Task: estimate the PBEsol result for AgRbK2OI2 (I4mm).
Answer: elastic constant C11 18.97 GPa, elastic constant C12 2.70 GPa, elastic constant C13 8.49 GPa, elastic constant C33 35.34 GPa and elastic constant C44 -4.61 GPa

Q: What does LDA give for cubic calcium metasilicate perovskite (+1.5% isotropic strain within the (110) plane)?
A: The lowest optical phonon at the zone centre (negative if imaginary) is 195.8 cm⁻¹, the mean electronic relative permittivity is 3.823 and the long-wavelength refractive index (mean over directions) is 1.955.
In experiments on unstrained CaSiO3 (wollastonite, P-1), the refractive index is 1.632 (at 589 nm, single listed value).

Q: What does HSE06+D3 give for BiSbTe2I2 (No. 6)?
A: The lattice constant a is 7.013 Å, the lattice constant b is 4.308 Å, the lattice constant c is 7.470 Å, the density is 6.179 g/cm³, the mean distance to the nearest neighbour is 3.037 Å and the β of the conventional cell is 90.03 °.

Q: What does MS-B86bl give for LaRu2SiAs (I4mm) (-0.5% biaxial strain in the (001) plane)?
A: The volume is 17.9 Å³ per atom.

Task: estimate the HSE06 result for ordered Sc0.25Ga0.25Al0.5N (No. 111) (+1% isotropic strain within the (001) plane).
Answer: calculated band gap 4.25 eV

Q: What does PET-MAD-S 1.6 (machine-learned potential) give for MgTaPt2 (No. 123)?
A: The volume is 15.8 Å³ per atom.

Task: estimate the HSE12s result for CsInC2S6 (R-3).
Answer: calculated smallest direct gap 2.058 eV

Task: estimate the PET-OMAD-S (machine-learned potential) result for B3 beryllium telluride (+1.2% isotropic strain within the (110) plane).
Answer: energy relative to the unstrained cell 2.615 meV/atom and mean in-plane stress, positive in tension 1.543 GPa

Q: What does AM05 give for MgHgZnTe3 (No. 3)?
A: The volume is 28.7 Å³ per atom.

Task: estimate the OFR2 result for CaYIr4 (No. 216) (+1% isotropic strain within the (001) plane).
Answer: density of states within about 0.2 eV of the Fermi level 0.884 states/eV per atom, energy relative to the unstrained cell 2.632 meV/atom and mean in-plane stress, positive in tension 2.543 GPa

Q: What does PBEsol give for YSc2Ni3 (No. 123)?
A: The density of states within about 0.2 eV of the Fermi level is 0.674 states/eV per atom, the shear modulus (Hill average) is 43.46 GPa, the Young's modulus (Hill average) is 115.1 GPa, the elastic constant C11 is 165.5 GPa, the elastic constant C12 is 77.53 GPa and the elastic constant C13 is 80.03 GPa.

Q: What does r²SCAN give for ZrTa2Pd3Zn6 (Imm2)?
A: The density of states within about 0.4 eV of the Fermi level is 0.296 states/eV per atom.

Task: estimate the MACE-MPA-0 (machine-learned potential) result for Hf2TiRuN4 (No. 10).
Answer: lowest optical phonon at the zone centre (negative if imaginary) -99.21 cm⁻¹

Q: What does r²SCAN give for YSc2InN4 (No. 25) (+1% isotropic strain within the (010) plane)?
A: The energy relative to the unstrained cell is 2.680 meV/atom and the mean in-plane stress, positive in tension is 3.563 GPa.

Task: estimate the r²SCAN result for AgCuSc2Se4 (I-42m).
Answer: lowest optical phonon at the zone centre (negative if imaginary) 26.72 cm⁻¹

Q: What does PBEsol give for Fr2CsBiH2F4 (No. 139)?
A: The volume is 25.3 Å³ per atom.

Task: estimate the rVV10 result for LaIBr2 (No. 36).
Answer: electron effective mass 1.92 electron masses

Task: estimate the PET-OMAD-S+D3(BJ) (machine-learned potential) result for Si2STeSe2 (Cm).
Answer: shear modulus (Hill average) 8.57 GPa, Young's modulus (Hill average) 22.18 GPa, highest zone-centre vibration of the computed cell 526.4 cm⁻¹, energy of mixing from Si2SSe3 and Si2STe3 in the Cm structure 11.10 meV/atom and Poisson's ratio (Hill average) 0.295

Q: What does LDA give for W2Ru3Al3 (Amm2)?
A: The density of states within about 0.2 eV of the Fermi level is 0.463 states/eV per atom.

Task: estimate the PBEsol result for shirokshinite (K0.5Na0.5MgSi2O5F) (under uniaxial strain of -4.5% in the [100] direction).
Answer: volume 11.9 Å³ per atom
Experimentally, unstrained K0.5Na0.5MgSi2O5F (C2/m) has a volume of 12.02 Å³/atom (diffraction).

Task: estimate the rVV10 result for TiMoTaSe6 (P3m1).
Answer: lowest optical phonon at the zone centre (negative if imaginary) 21.10 cm⁻¹

Q: What does PBEsol give for Ti4InSiN2 (No. 187)?
A: The elastic constant C33 is 288.6 GPa, the elastic constant C44 is 124.4 GPa, the Poisson's ratio (Hill average) is 0.259, the longitudinal speed of sound in a polycrystal is 7.217 km/s, the transverse speed of sound in a polycrystal is 4.113 km/s and the elastic Debye temperature is 578.3 K.

Task: estimate the PBEsol result for Si3CO8 (P1) (remark: doubtful).
Answer: hole mass (harmonic mean over directions) 5.598 m_e

Q: What does rMS-RPBEl give for hexagonal tungsten mononitride (No. 187) (shear strain of +3.6% between the [1-100] and [11-20] directions)?
A: The calculated band gap is 0.00 eV.

Q: What does PBEsol give for SnSiO4 (Cmmm) (at 10 GPa)?
A: The calculated band gap is 2.55 eV.

Task: estimate the r²SCAN result for TiRh5 (No. 65).
Answer: volume 13.9 Å³ per atom

Task: estimate the HSE06 result for scheelite-type lutetium orthovanadate (No. 88).
Answer: volume 11.5 Å³ per atom
Experimentally, LuVO4 (I41/amd) has a volume of 12.80 Å³/atom (298 K, diffraction).

Task: estimate the HSE06 result for Cu4GaAl3 (P4/mmm).
Answer: calculated band gap 0.00 eV

Task: estimate the r²SCAN result for ScHfAu2 (No. 139) (at the lattice parameters of ScHfIr2).
Answer: density of states within about 0.2 eV of the Fermi level 0.842 states/eV per atom, mean Fermi velocity 4.896 10⁵ m/s, Drude plasma energy (mean over directions) 5.900 eV, Drude plasma energy (in the basal plane) 6.144 eV, Drude plasma energy (along c) 5.379 eV and resistivity times mean free path, ρλ (mean over directions) 7.976 10⁻¹⁶ Ω m²

Q: What does r²SCAN give for NaAgLi2ZrO4 (No. 8)?
A: The density is 4.528 g/cm³, the mean distance to the nearest neighbour is 2.042 Å, the lattice constant a is 11.05 Å, the lattice constant b is 3.234 Å, the lattice constant c is 7.711 Å and the β of the conventional cell is 127.0 °.

Q: What does r²SCAN give for Ti2Au (I4/mmm)?
A: The density of states within about 0.2 eV of the Fermi level is 0.429 states/eV per atom, the mean Fermi velocity is 4.257 10⁵ m/s, the Drude plasma energy (mean over directions) is 3.787 eV, the Drude plasma energy (in the basal plane) is 3.823 eV, the Drude plasma energy (along c) is 3.713 eV and the resistivity times mean free path, ρλ (mean over directions) is 17.96 10⁻¹⁶ Ω m².

Task: estimate the PET-OMat-S (machine-learned potential) result for CsVTe2 (No. 15).
Answer: volume 41.9 Å³ per atom